DFT results

1. OsFeC8O8 (space group C2/m): LDA+U computed band gap Eg 2.5 eV
2. ZnTe (space group P6422): DFT-r2SCAN mean atomic volume 26 Å³/atom [experiment: ZnTe (F-43m): volume = 28.08 Å³/atom (diffraction)]
3. SrLiNaSiO4 (space group I-4), -2% (001) biaxial strain: GW (G0W0@PBE) computed smallest direct gap 7.484 eV
4. ScSr2SbO6 (space group C2/m): DFT-PBEsol conduction-band effective mass 0.59 m0
5. copper aluminum sulfide (Cu3AlS4) (space group I-42m), +2.25% uniaxial deformation along [001]: DFT-HSE06 computed band gap Eg 0.0 eV
6. AgScSSe (space group Cm), -2% (010) biaxial strain: optPBE-vdW computed band gap Eg 0.9 eV
7. Ga2InSb2 (space group P-3m1): DFT-r2SCAN density of states within about 0.2 eV of the Fermi energy 0.372 states/eV per atom, orientationally averaged unscreened plasma frequency 4.894 eV, intraband plasma energy for polarisation parallel to the basal plane 5.018 eV, intraband plasma frequency ωp (E ∥ c) 4.636 eV, ⟨ρλ⟩ (orientational average) 18.31 10⁻¹⁶ Ω m², in-plane ρ0 × λ (⊥ c) 17.36 10⁻¹⁶ Ω m²
8. BiGa3Te6 (space group R3m): r2SCAN+rVV10 lowest Γ-point phonon frequency excluding acoustic modes (imaginary reported as negative) -70.92 cm-1
9. HgAg2SiS2Se2 (space group Fmm2): DFT-r2SCAN mean atomic volume 24 Å³/atom
10. FeCaSrBaO5 (space group Imm2): DFT-PBEsol density of states within about 0.4 eV of the Fermi energy 0.330 states/eV per atom, spin polarization P close to the Fermi level -83.53 %
11. AlGa5PSb5 (space group P3m1), keeping the Ga5AlPAs5 lattice: DFT-PBEsol density of states within about 0.4 eV of the Fermi energy 0.079 states/eV per atom
12. Pt-Ir-Cu compound PtIr2Cu3 (space group P-6m2), +2.25% (0001) biaxial strain: DFT-r2SCAN (remark: without LO-TO splitting) highest Γ-point phonon frequency 238 cm-1
13. chalcopyrite AgAlSe2 (space group I-42d): DFT-PBEsol stiffness matrix element C44 23.05 GPa, Voigt-Reuss-Hill Poisson ratio ν_VRH 0.366, polycrystalline longitudinal elastic wave velocity vl 4.139 km s⁻¹, polycrystalline shear wave velocity 1.904 km s⁻¹, Debye characteristic temperature from elastic data 221.2 K
14. strontium lanthanum oxide (Sr3La4O9) (space group R3): DFT-r2SCAN Γ-point frequency of the computational cell's topmost phonon branch 598.3 cm-1
15. BiScSb2Se2Te4 (space group Pm), biaxially strained by +1.5% in the (010) plane, cell otherwise fixed: PET-MAD-S 1.6+D3(BJ) (machine-learned potential) lowest Γ-point phonon frequency excluding acoustic modes (imaginary reported as negative) 35.68 cm-1
16. LiVF6 (space group C2/m): r2SCAN+D3(BJ) enthalpy of formation -3.0 eV/atom